Simulation summary

Crystal & Space group & Case & Method & Remark & Result & expt. \\
\hline
Cu$_2$CdSnTe$_2$S$_2$ & No. 42 & - & HISS & - & volume 25.4 Å³/atom & - \\
NiRuAl2 & I-4m2 & - & rVV10 & - & density of states within about 0.2 eV of the Fermi level 1.044 states/eV per atom; mean Fermi velocity 2.210 10⁵ m/s & - \\
HfTi2Ir9 & P-3m1 & - & vdW-DF-C09 & - & formation energy -0.77 eV/atom & - \\
MoCu & No. 11 & - & r²SCAN & - & electron-phonon coupling constant λ 0.341; electrons' mean free path at 300 K 8.399 nm & - \\
SnTeS$_4$ & No. 12 & - & PET-OMAD-S+D3(BJ) (machine-learned potential) & - & lowest optical phonon at the zone centre (negative if imaginary) 65.42 cm⁻¹ & - \\
LaYAg2 & Fm-3m & - & r2SCAN+SOC & - & formation energy -0.29 eV/atom & - \\
AgZrZn2 & Amm2 & on the lattice of MgZrZn2 & HSEsol & - & density of states within about 0.2 eV of the Fermi level 0.477 states/eV per atom; mean Fermi velocity 4.683 10⁵ m/s & - \\
CdZn3S3Se & P3m1 & - & DD-RSH-CAM & - & theoretical smallest direct gap 3.083 eV & - \\
CsNaZnO$_2$ & No. 15 & - & HSE & - & density 5.033 g/cm³; mean distance to the nearest neighbour 2.272 Å; lattice constant a 6.569 Å; lattice constant b 10.37 Å; lattice constant c 5.628 Å; β of the conventional cell 119.3 ° & - \\
MgZnSi2N4 & I-4 & - & GLLB-SC & - & theoretical smallest direct gap 5.910 eV & - \\
YVN$_2$ & No. 194 & - & HSE & - & theoretical smallest direct gap 0.620 eV; shear modulus (Hill average) 155.6 GPa; Young's modulus (Hill average) 383.5 GPa; elastic constant C11 417.0 GPa; elastic constant C12 140.0 GPa; elastic constant C13 115.4 GPa & - \\
Cu$_2$ZrP$_2$ & No. 164 & - & GGA-PBEsol & - & lowest optical phonon at the zone centre (negative if imaginary) 110.2 cm⁻¹ & - \\
TaAu & No. 67 & - & r²SCAN & without LO-TO splitting & highest zone-center phonon 184 cm-1 & - \\
GaCl & C2/m & - & B3LYP & - & theoretical smallest direct gap 1.711 eV & - \\
CrB-type MoB & - & +1% biaxial strain in the (010) plane & GGA-PBEsol & - & density of states within about 0.2 eV of the Fermi level 0.447 states/eV per atom; mean Fermi velocity 5.811 10⁵ m/s; energy relative to the unstrained cell 3.734 meV/atom; mean in-plane stress, positive in tension 5.710 GPa & - \\
SiGe$_3$C$_4$ & No. 6 & - & AM05 & - & theoretical band gap 0.00 eV & - \\
wurtzite InSb & - & +0.75% uniaxial strain along [0001] & r2SCAN+D4+SOC & - & volume 35.0 Å³/atom & unstrained InSb (F-43m): volume 34.12 Å³/atom (diffraction) \\
CdAl$_2$Te$_2$Se$_2$ & No. 5 & - & HSE & - & lowest optical phonon at the zone centre (negative if imaginary) 54.00 cm⁻¹ & - \\
Yb$_2$AgPtSb$_2$ & No. 115 & - & LAK & doubtful: it includes the strain energy of another functional's geometry & energy of mixing from YbPtSb and YbAgSb in the F-43m structure 15.68 meV/atom & - \\
NaGaAs & No. 12 & +2.25% shear strain between [001] and [010] & HSE & - & theoretical band gap 0.63 eV & - \\
SrTl$_2$O$_2$ & No. 166 & - & rVV10 & - & volume 21.4 Å³/atom & - \\
Pd2CuAgSn8 & I4/mmm & - & OFR2 & doubtful: it includes the strain energy of another functional's geometry & formation energy -0.14 eV/atom & - \\
Sc$_2$TiMnAu$_8$ & No. 139 & - & optB86b-vdW+SOC & - & magnetic moment 0.36 μB/atom & - \\
Sn$_2$S$_3$Se & No. 31 & - & SCAN+rVV10 & - & formation energy -0.47 eV/atom & - \\
CuCNSe & No. 160 & - & DFT-LDA & - & hole mass (harmonic mean over directions) 0.435 m_e & - \\
GaAl$_4$P$_3$As$_2$ & No. 160 & - & DFT-LDA & - & electron effective mass 0.33 m_e & - \\
CoPt$_3$ & No. 12 & +3.6% biaxial strain in the (001) plane, other dimensions held & r²SCAN & - & density of states within about 0.2 eV of the Fermi level 0.906 states/eV per atom; mean Fermi velocity 3.775 10⁵ m/s; spin polarisation near the Fermi level -38.96 %; largest spin moment on one atom 2.309 μB; energy relative to the unstrained cell 53.54 meV/atom; mean in-plane stress, positive in tension 15.03 GPa & unstrained CoPt3 (Pm-3m): ordered moment 1.64 μB (for Co, polarized neutron diffraction) \\
Ti$_2$RhPtGe$_2$ & No. 187 & - & PET-OMat-S (machine-learned potential) & - & shear modulus (Hill average) 47.14 GPa; Young's modulus (Hill average) 128.9 GPa; elastic constant C11 288.8 GPa; elastic constant C12 151.9 GPa; elastic constant C13 109.2 GPa; elastic constant C33 190.6 GPa & - \\
MgAgInTe3 & Cm & - & GGA-PBEsol & - & volume 33.2 Å³/atom & - \\
CsZnSbBr5Cl & P1 & - & r²SCAN & - & volume 38.1 Å³/atom & - \\
La3ZnN3 & P4/mmm & - & BEEF-vdW & - & volume 18.5 Å³/atom & - \\
MgCdS2 & Pc & - & HSE & - & theoretical band gap 2.83 eV & - \\